SevenNet-l3i5+D3(BJ) (machine-learned potential) run on lithium nitrate [No. 167] finished: volume = 9.7 Å³/atom
GGA-PBEsol run on scandium(II) hydride [No. 225], keeping the LuH2 lattice finished: lowest optical phonon at the zone centre (negative if imaginary) = 828.6 cm⁻¹
r²SCAN run on InB3N4 [P-43m] finished: Poisson's ratio (Hill average) = 0.276, Vickers hardness (empirical estimate) = 22.24 GPa, longitudinal speed of sound in a polycrystal = 9.542 km/s, transverse speed of sound in a polycrystal = 5.308 km/s, elastic Debye temperature = 877.4 K
GGA-PBEsol run on halite (common salt) finished: lattice constant a = 5.589 Å, density = 2.224 g/cm³, mean distance to the nearest neighbour = 2.794 Å, shortest distance from Na to its first shell of neighbours = 2.794 Å, longest distance from Na to its first shell of neighbours = 2.794 Å; vs experiment: a = 5.64 Å (fcc, 298 K), density 2.2 g/cm³ (rock salt, 290 K)
GGA-PBEsol run on cubic barium difluoride [No. 225] finished: bulk modulus = 62 GPa; vs experiment: bulk modulus 57 GPa (cubic, 293 K, polycrystal average from single-crystal data)
PET-OMAD-S (machine-learned potential) run on Zn3CdS4 [P-43m] finished: volume = 20.5 Å³/atom
GGA-PBEsol run on 2H-zinc monosulfide, +1% [0001] uniaxial strain finished: shear modulus (Hill average) = 34.08 GPa, Young's modulus (Hill average) = 89.18 GPa, elastic constant C11 = 125.8 GPa, elastic constant C12 = 59.03 GPa, elastic constant C13 = 44.79 GPa; vs experiment: unstrained ZnS (P63mc): shear modulus 33.3 GPa (single crystal), Young's modulus 87.3 GPa (single crystal), C11 122 GPa (single crystal, ultrasonic), C12 66.3 GPa, C13 50.9 GPa
GGA-PBEsol run on Al3PSb2 [No. 44] finished: transverse speed of sound in a polycrystal = 2.959 km/s, elastic Debye temperature = 331.1 K
DFT-LDA run on fluorite-type vanadium dihydride finished: density of states within about 0.2 eV of the Fermi level = 0.444 states/eV per atom, mean Fermi velocity = 3.603 10⁵ m/s
GGA-PBE run on CuRhTi2 [No. 99] (remark: doubtful: it includes the strain energy of another functional's geometry) finished: formation energy = -0.35 eV/atom
DFT-LDA run on ordered W0.5Mo0.5Si2 [No. 65] finished: density of states within about 0.2 eV of the Fermi level = 0.082 states/eV per atom
GFN1-xTB (tight binding) run on zinc-blende aluminum monophosphide, +2% [111] uniaxial strain finished: volume = 21.8 Å³/atom
PBE+D3(BJ) run on NaCl-type indium(II) telluride finished: density of states within about 0.2 eV of the Fermi level = 0.464 states/eV per atom, mean Fermi velocity = 9.983 10⁵ m/s
GGA-PBEsol run on digold sulfide [No. 224], under 2 GPa pressure finished: volume = 23.4 Å³/atom; vs experiment: Au2S (Pn-3m) at ambient pressure: volume 21.09 Å³/atom (diffraction)
GGA-PBEsol run on alpha-Sn [Fd-3m], at 4 GPa finished: volume = 32.3 Å³/atom; vs experiment: Sn (Fd-3m) at ambient pressure: volume 34.19 Å³/atom (diffraction)
GGA-PBEsol run on Ge2Si [No. 225] finished: resistivity times mean free path, ρλ (in the basal plane) = 5.869 10⁻¹⁶ Ω m², resistivity times mean free path, ρλ (along c) = 5.884 10⁻¹⁶ Ω m²
B3PW91 run on GaBP2 [P-4m2], -1.5% biaxial strain in the (001) plane, other dimensions held finished: calculated band gap = 1.33 eV
GGA-PBE run on GaLaRu [No. 129] finished: density of states within about 0.2 eV of the Fermi level = 0.453 states/eV per atom
SCC-DFTB (tight binding) run on Ag [Fm-3m], -3% biaxial strain in the (001) plane, other dimensions held finished: density of states within about 0.2 eV of the Fermi level = 0.320 states/eV per atom, mean Fermi velocity = 12.02 10⁵ m/s, energy relative to the unstrained cell = 24.05 meV/atom, mean in-plane stress, positive in tension = -7.132 GPa
GGA-PBEsol run on Al2MoNi [No. 225] finished: density of states within about 0.2 eV of the Fermi level = 0.847 states/eV per atom, mean Fermi velocity = 3.800 10⁵ m/s
GGA-PBEsol run on magnesite (MgCO3) [R-3c], -0.5% biaxial strain in the (0001) plane finished: mean electron effective mass = 1.18 m_e
GGA-PBE run on Ag3Ca [No. 221] finished: formation energy = -0.15 eV/atom
GGA-PBE run on InN3Sc2 [No. 164] finished: volume = 12.1 Å³/atom
DFT-LDA run on L11 CuPt [No. 166], +4.5% [0001] uniaxial strain (remark: doubtful) finished: density of states within about 0.2 eV of the Fermi level = 0.383 states/eV per atom
rSCAN run on InN3ScY [No. 156] finished: volume = 12.9 Å³/atom
GGA-PBEsol run on hcp yttrium (remark: doubtful) finished: phonon-limited resistivity at 300 K = 50.8 μΩ cm; vs experiment: resistivity 57 μΩ cm (298 K)
TPSS run on lanthanum platinum borocarbide [No. 139] (remark: doubtful: it includes the strain energy of another functional's geometry) finished: formation energy = -0.67 eV/atom
GGA-PBEsol run on rock-salt magnesium monoxide, under 4.5 GPa pressure finished: bulk modulus = 176 GPa; vs experiment: MgO (periclase, Fm-3m) at ambient pressure: bulk modulus 160 GPa (single crystal, 298 K, adiabatic)
DFT-LDA run on cubic perovskite potassium trifluoromagnesate finished: volume = 11.9 Å³/atom; vs experiment: volume 12.70 Å³/atom (diffraction)
r²SCAN run on rock-salt magnesium monosulfide, +3% [001] uniaxial strain finished: volume = 17.8 Å³/atom; vs experiment: unstrained MgS (Fm-3m): volume 17.61 Å³/atom (diffraction)
TPSS run on AuCu3-type ScIn3 [Pm-3m] finished: density of states within about 0.2 eV of the Fermi level = 0.479 states/eV per atom, mean Fermi velocity = 6.403 10⁵ m/s
HSE06@PBE run on B1 strontium monosulfide, +4.5% biaxial strain parallel to (111), zero out-of-plane strain finished: calculated band gap = 3.53 eV; vs experiment: unstrained SrS (Fm-3m): band gap 4.1 eV (298 K)